{"compound": "Zr3HfO8", "space_group": "Cmmm", "method": "r2SCAN+D3(BJ)", "calculated electronic band gap [eV]": 4.22}
{"compound": "ZnMg2O3", "space_group": "I4/mmm", "system": "+1.6% uniaxial deformation along [100]", "method": "rigid-ion Morse (force field)", "wavenumber of the lowest-lying optical phonon at the Brillouin zone centre (negative if imaginary) [1/cm]": 161.6}
{"compound": "BAl2N3", "space_group": "P3m1", "method": "GGA-PBEsol", "bulk elastic modulus [GPa]": 231}
{"compound": "cubic BaSnO3", "space_group": "Pm-3m", "expt.": "a = 4.117 Å (powder, X-ray diffraction), density = 7.23 g/cm³ (cubic, calculated from lattice constant)", "method": "GGA-PBE", "lattice parameter along the a axis [Å]": 4.176, "crystallographic density D_x [g/cm3]": 6.933, "average nearest-neighbor distance [Å]": 2.261}
{"compound": "Al2Zn", "space_group": "P-3m1", "method": "GGA-PBEsol", "cell volume per atom [Å³ per atom]": 15.6}
{"compound": "VAlBa2S6", "space_group": "P4/mmm", "method": "GGA-PBE", "remark": "doubtful", "largest single-site spin moment (m_max) [Bohr magnetons]": 0.447}
{"compound": "Pb2SSe", "space_group": "P4/mmm", "system": "+2% uniaxial deformation along [001]", "method": "LAK", "cell volume per atom [Å³ per atom]": 30.2}
{"compound": "Sn2InAu9", "space_group": "P2", "system": "+3.6% biaxial strain parallel to (001)", "method": "GGA-PBEsol", "cell volume per atom [Å³ per atom]": 18.6}
{"compound": "Cd3BiNAs2", "space_group": "P-6m2", "method": "GGA-PBE", "N(E) within ~0.2 eV of E_F [states/eV per atom]": 0.283}
{"compound": "AlGaAs2", "space_group": "Pmc21", "method": "GGA-PBEsol", "remark": "doubtful", "average electronic part of the relative permittivity": 11.15, "isotropically averaged refractive index n(λ → ∞)": 3.339}
{"compound": "orthorhombic tridymite (SiO2)", "space_group": "C2221", "system": "uniaxially strained by -4.5% along [010], zero transverse strain", "expt.": "unstrained SiO2 (phase not stated): band gap = 9.0 eV (300 K)", "method": "GGA-PBE", "calculated electronic band gap [eV]": 5.57}
{"compound": "HfFe2V", "space_group": "Fm-3m", "method": "GGA-PBEsol", "bulk elastic modulus [GPa]": 202}
{"compound": "YNbO4", "space_group": "Cmmm", "system": "at 6 GPa", "method": "LAK", "m_h* (harmonic average over directions) [m₀]": 2.197}
{"compound": "MoTi2NbS8", "space_group": "P-6m2", "method": "DFT-LDA", "cell volume per atom [Å³ per atom]": 17.6}
{"compound": "HfGe2Si3N8", "space_group": "C2", "system": "-2% biaxial strain in the (001) plane", "method": "GGA-PBEsol", "cell volume per atom [Å³ per atom]": 10.6}
{"compound": "HgCd3S2Se2", "space_group": "P3m1", "system": "+1% biaxial strain in the (0001) plane", "method": "GGA-PBEsol", "calculated E_g^dir [eV]": 0.195}
{"compound": "cubic TiPbO3", "system": "Pmmm initial structure", "method": "HSE", "remark": "doubtful: it includes the strain energy of another functional's geometry", "relative total energy (Pm-3m phase taken as zero) [meV/atom]": 0.01}
{"compound": "rocksalt YSe", "space_group": "Fm-3m", "method": "GGA-PBE", "DOS(E_F) [states/eV per atom]": 0.539, "Fermi velocity averaged over the Fermi surface [10⁵ m/s]": 7.912}
{"compound": "Pb3C2Ge", "space_group": "P3m1", "method": "rSCAN", "N(E) within ~0.2 eV of E_F [states/eV per atom]": 0.207}
{"compound": "EuCo2Al9", "space_group": "P6/mmm", "system": "at 15 GPa", "method": "SCAN", "largest single-site spin moment (m_max) [Bohr magnetons]": 6.647}
{"compound": "Ti2SrBaO6", "space_group": "Fm-3m", "system": "-1.5% biaxial strain parallel to (001)", "method": "GGA-PBE", "cell volume per atom [Å³ per atom]": 12.4}
{"compound": "Mn2PI", "space_group": "P3m1", "method": "GGA-PBE", "remark": "not the ground state", "N(E) within ~0.2 eV of E_F [states/eV per atom]": 0.826, "Fermi velocity averaged over the Fermi surface [10⁵ m/s]": 2.301, "degree of spin polarisation around E_F [%]": -39.04, "largest single-site spin moment (m_max) [Bohr magnetons]": 3.821}
{"compound": "HgMg3S4", "space_group": "P3m1", "method": "PET-OMat-S (machine-learned potential)", "G_H [GPa]": 18.31, "VRH-averaged elastic modulus E [GPa]": 49.31, "c11 [GPa]": 79.74, "c12 [GPa]": 45.30, "c13 [GPa]": 38.15, "c33 [GPa]": 80.39}
{"compound": "BiSeCl", "space_group": "Pnma", "system": "pressurized to 3 GPa", "method": "GGA-PBE", "remark": "doubtful: the cell's symmetry or starting geometry may have kept it from a lower structure", "lattice parameter along the a axis [Å]": 13.13, "b [Å]": 4.042, "lattice parameter c [Å]": 6.577, "crystallographic density D_x [g/cm3]": 6.151, "average nearest-neighbor distance [Å]": 2.837, "minimum first-shell distance around Bi [Å]": 2.819}
{"compound": "BaCuF4", "space_group": "Cmc21", "expt.": "a = 4.476, b = 13.972, c = 5.551 Å (diffraction, on the paper's own axes)", "method": "GGA-PBE", "lattice parameter along the a axis [Å]": 4.295, "b [Å]": 14.65, "lattice parameter c [Å]": 5.806, "crystallographic density D_x [g/cm3]": 5.033, "average nearest-neighbor distance [Å]": 2.123, "minimum first-shell distance around Cu [Å]": 1.980}
{"compound": "BiMgLi", "space_group": "P4/nmm", "method": "GGA-PBEsol", "bulk elastic modulus [GPa]": 37}
{"compound": "BaTiO3", "space_group": "Pm-3m", "system": "on the lattice of BaPbO3", "expt.": "BaTiO3 (tetragonal perovskite, P4mm): bulk modulus = 124.6 GPa (290 K, high-pressure neutron powder diffraction)", "method": "SevenNet-0 (machine-learned potential)", "bulk elastic modulus [GPa]": 65}
{"compound": "WTeO6", "space_group": "P4/mmm", "method": "GGA-PBEsol", "remark": "doubtful", "N(E) within ~0.2 eV of E_F [states/eV per atom]": 0.076}
{"compound": "Mo2Zr3N5", "space_group": "R-3m", "system": "-1.5% biaxial strain parallel to (0001)", "method": "GGA-PBEsol", "cell volume per atom [Å³ per atom]": 10.8}
{"compound": "GaAgCs2F6", "space_group": "Fm-3m", "method": "PET-OMAD-S (machine-learned potential)", "G_H [GPa]": 14.13, "VRH-averaged elastic modulus E [GPa]": 38.70, "c11 [GPa]": 63.41, "c12 [GPa]": 42.30, "c44 [GPa]": 17.18, "VRH Poisson's ratio": 0.369}
{"compound": "AlBNAs", "space_group": "P3m1", "method": "DFT-LDA", "remark": "without LO-TO splitting", "maximum zone-center phonon frequency (no LO-TO splitting) [1/cm]": 1134}
{"compound": "In2Ga2AsSb3", "space_group": "Pm", "system": "-1% biaxial strain parallel to (100)", "method": "GGA-PBEsol", "strain energy E_s [meV/atom]": 2.345, "mean in-plane stress (negative in compression) [GPa]": -1.062}